Simulation summary

SevenNet-l3i5 (machine-learned potential) gives GaIn5N6 (R3) (remark: without LO-TO splitting) a highest-frequency Γ mode without LO–TO splitting of 568 cm⁻¹.

LDA gives wurtzite AlSb (+1.5% (0001) biaxial strain) (remark: without LO-TO splitting) a highest-frequency Γ mode without LO–TO splitting of 319 cm⁻¹. Experimentally, unstrained AlSb (F-43m) has a highest zone-centre phonon of 319 cm⁻¹ (infrared reststrahlen reflectivity).

PBEsol gives Ac2SnZn (Fm-3m) (+1% (001) biaxial strain) (remark: without LO-TO splitting) a highest-frequency Γ mode without LO–TO splitting of 114 cm⁻¹.

SevenNet-0 (machine-learned potential) predicts that CoFe2Pt (P-6m2) (remark: without LO-TO splitting) has a highest-frequency Γ mode without LO–TO splitting of 261 cm⁻¹.

PET-OMat-S (machine-learned potential) predicts that AlCu2Se2 (I4/mmm) (cell parameters taken from Cu2TlSe2) (remark: without LO-TO splitting) has a highest-frequency Γ mode without LO–TO splitting of 173 cm⁻¹.

PET-OMAD-S (machine-learned potential) gives a nanosheet of GaS2Tl (remark: without LO-TO splitting) a highest-frequency Γ mode without LO–TO splitting of 308 cm⁻¹.

PBE gives orthorhombic BaI2 (Pnma) ((001) biaxial strain, ε_∥ = +4.5%, ε_⊥ = 0) (remark: without LO-TO splitting) a highest-frequency Γ mode without LO–TO splitting of 95 cm⁻¹.

PET-MAD-S 1.6 (machine-learned potential) gives AsHgInS3 (Cc) (remark: without LO-TO splitting) a highest-frequency Γ mode without LO–TO splitting of 356 cm⁻¹.

LDA predicts that ordered Zn0.5Hg0.5Te (R3m) (+2% (0001) biaxial strain) (remark: without LO-TO splitting) has a highest-frequency Γ mode without LO–TO splitting of 182 cm⁻¹.

PET-MAD-S 1.6+D3(BJ) (machine-learned potential) gives AsIn (ε = +2% along [111], all other strain components zero) (remark: without LO-TO splitting) a highest-frequency Γ mode without LO–TO splitting of 206 cm⁻¹. Measurements on unstrained AsIn (zinc blende, F-43m) find a highest zone-centre phonon of 218.7 cm⁻¹ (300 K, micro-Raman backscattering).

PET-OMAD-S (machine-learned potential) predicts that ordered Hf0.75Ti0.25S2 (I-42m) (remark: without LO-TO splitting) has a highest-frequency Γ mode without LO–TO splitting of 403 cm⁻¹.

vdW-DF-cx gives CuInSe2 (P3m1) (remark: without LO-TO splitting) a highest-frequency Γ mode without LO–TO splitting of 225 cm⁻¹. As measured, CuInSe2 (I-42d) has a highest zone-centre phonon of 212 cm⁻¹ (unpolarised far-infrared reflectivity).

MACE-MPA-0+D3(BJ) (machine-learned potential) gives Ce3ZrO8 (C2/m) (remark: without LO-TO splitting) a highest-frequency Γ mode without LO–TO splitting of 561 cm⁻¹.

Stillinger-Weber (force field) predicts that ordered Cd0.5Hg0.5Te (P3m1) ((0001) biaxial strain, ε_∥ = +1.5%, ε_⊥ = 0) (remark: without LO-TO splitting) has a highest-frequency Γ mode without LO–TO splitting of 193 cm⁻¹.

PBE+D3 gives CdI2-type Br2Mg (P-3m1) (+1% (0001) biaxial strain) (remark: without LO-TO splitting) a highest-frequency Γ mode without LO–TO splitting of 290 cm⁻¹.

PBEsol predicts that ordered CuCl0.5Br0.5 (P3m1) (remark: without LO-TO splitting) has a highest-frequency Γ mode without LO–TO splitting of 245 cm⁻¹.